r²SCAN run on MgBeO₂ [P6₃mc] finished: average volume per atom = 9.3 A^3/atom
HSE06+D3 run on MnF₃ (manganese trifluoride) [C2/c] finished: average volume per atom = 12.6 A^3/atom [observed: volume 12.55 Å³/atom (diffraction)]
r²SCAN run on Cs3ReF8 [I4/mmm] finished: average volume per atom = 20.5 A^3/atom
r2SCAN+U run on La2CuFeO6 [Pmn21] finished: average volume per atom = 11.9 A^3/atom